Formation energy: calculated and measured

scheelite-type KTcO4. Measurements give -1035.1 kJ/mol, or -1.788 eV/atom (formation enthalpy, 298 K) and -1022 kJ/mol, or -1.766 eV/atom (formation enthalpy, assessed cycle from measured solution and combustion enthalpies). Calculations give -1.85 eV/atom with DFT (r2SCAN), -1.763 eV/atom with DFT (PBE) and -1.666 eV/atom with hybrid DFT (HSE06).

hemimorphite (Zn4Si2O7(OH)2·H2O). Measurements give -3865 kJ/mol for Zn4Si2H4O10, or -2.003 eV/atom (formation enthalpy, 298.15 K, melt solution calorimetry). Calculations give -1.835 eV/atom with hybrid DFT (HSE06), -1.795 eV/atom with DFT (PBEsol) and -1.841 eV/atom with PBE0.

B2 ZrRu. Measurements give -137 kJ/mol, or -0.712 eV/atom (formation enthalpy, calorimetry). Calculations give -0.72 eV/atom with DFT (r2SCAN), -0.639 eV/atom with DFT (PBEsol) and -0.925 eV/atom with PBE0.

2H-SnS2 (P-3m1). Measurements give -153.6 kJ/mol, or -0.5307 eV/atom (formation enthalpy, 298 K), -167 kJ/mol, or -0.577 eV/atom (formation enthalpy, 298 K) and -40 kcal/mol, or -0.578 eV/atom (formation enthalpy, berndtite). Calculations give -0.499 eV/atom with DFT (LDA), -0.436 eV/atom with hybrid DFT (HSE06) and -0.492 eV/atom with DFT (r2SCAN).